First-principles data

Formula	Symmetry	Case	Functional	Remark	Result	experiment
RuO2 (ruthenia)	No. 136	-	GAM	-	cell volume per atom 11 A^3/atom	volume 10.46 Å³/atom (diffraction)
Mg2CdSeTe2	No. 119	-	PET-OMAD-S (machine-learned potential)	-	K0 39 GPa	-
MgPb3Se2Te2	No. 160	in the unit cell of Pb3CdSe2Te2	HSE06 hybrid DFT	-	calculated smallest valence-to-conduction band gap at the same k-point 1.015 eV	-
ThOsH6	R-3m	+2% biaxial strain in the (10-10) plane	GGA-PBEsol	without LO-TO splitting	ω_max(Γ) 2037 1/cm	-
Al2BaSe4	No. 97	-	HSE06 hybrid DFT	-	calculated energy band gap 4.2 eV	-
IrRhPt10	C2/m	+3% biaxial strain in the (001) plane	r²SCAN+SOC	-	N(E) within ~0.4 eV of EF 1.405 states/eV per atom	-
MgAgAs-type PdErSb	-	-	GGA-PBEsol	-	lattice parameter along the a axis 6.512 Å; crystal density 9.512 g cm⁻³; avg. NN distance rNN 2.820 Å	a = 6.472 Å (single crystal, single-crystal X-ray diffraction)
In2Ni	No. 225	+2% equibiaxial strain in (001), other strain components zero	PBEsol+DMFT	-	largest lasting magnetic moment of any d shell in the paramagnetic regime 0.044 Bohr magnetons; max. d-shell μ_inst 0.954 Bohr magnetons; ratio of the quasiparticle effective mass to the band mass 1.165	-
PtZrGe	No. 186	-	HSE06 hybrid DFT	doubtful: it includes the strain energy of another functional's geometry	ΔE (vs. F-43m phase) 66.58 meV atom⁻¹	-
ZrCaN2	No. 166	under 4.5 GPa pressure	GGA-PBEsol	-	cell volume per atom 13 A^3/atom	-
Hf3Te2	No. 139	under uniaxial strain of +4.5% in the [100] direction	r²SCAN+D3(BJ)	-	N(E) within ~0.2 eV of EF 0.428 states/eV per atom; ΔE vs. the undeformed cell 15.47 meV atom⁻¹; uniaxial stress σ (positive in tension) 4.811 GPa	-
Al2SrTe4	No. 125	-	PET-OMAD-S (machine-learned potential)	without LO-TO splitting	ω_max(Γ) 354 1/cm	-
SnFeMn2	No. 123	-	GGA-PBEsol	-	formation energy from the elements 0.1 eV per atom	-
TlPbKBr6	No. 149	-	r2SCAN meta-GGA	-	mean clamped-ion dielectric constant 3.562; directionally averaged long-wavelength refractive index 1.887	-
In4GaAs5	No. 44	-	GGA-PBEsol	-	cell volume per atom 27 A^3/atom	-
In2Cu2Ni3Co	No. 69	-	r2SCAN meta-GGA	doubtful: the cell and its end members may not have kept one structure	mixing energy relative to Ni2CuIn and Co2CuIn in the P4/mmm structure 18.32 meV atom⁻¹	-